Calculated properties

## rhombohedral Y₃N₂F₂ (R3̄m, rhombohedral)
r2SCAN+rVV10 results
calculated bandgap energy: 0.00 eV

## Tl4Sr8PdNb10MoO40 (P4/m)
r2SCANh results
calculated bandgap energy: 1.87 eV

## BaSrSF2 (P3m1)
DFT-HSE06 results
calculated bandgap energy: 4.60 eV

## Cs2Pd3Te4 (Fmmm)
DD-r2SCANH with spin-orbit coupling results
calculated bandgap energy: 1.26 eV

## cubic BaCaTe₂ (Fd3̄m, cubic)
DFT-HSE06 results
calculated bandgap energy: 2.11 eV

## tetragonal Hg₃BeS₄ (I4̄2m, tetragonal)
DFT-HSE06 results
calculated bandgap energy: 1.38 eV

## NaCdAs7O18 (R3m)
DFT-HSE06 results
calculated bandgap energy: 4.53 eV

## orthorhombic MgTa₂O₆ (Pbcn, orthorhombic)
DFT-r2SCAN results
calculated bandgap energy: 4.64 eV
expt.: MgTa2O6 (P42/mnm): optical gap 4.28 eV (at an unstated temperature, from the absorption edge in transmission, on a single crystal)

## NaHg2InS4 (I-42m)
G0W0 with spin-orbit coupling results
calculated bandgap energy: 1.76 eV

## monoclinic GdHf₁₆V(CN₂)₉N₁₈ (Cm, monoclinic)
DFT-HSE06 results
calculated bandgap energy: 1.38 eV

## monoclinic Ge₃I₄Br₂ (C2/m, monoclinic)
evGW0 results
calculated bandgap energy: 3.01 eV

## PbSeO4 (C2/c)
r2SCAN+rVV10 results
calculated bandgap energy: 3.50 eV
expt.: PbSeO4 (P21/c): band gap 4.3 eV (powder, diffuse reflectance)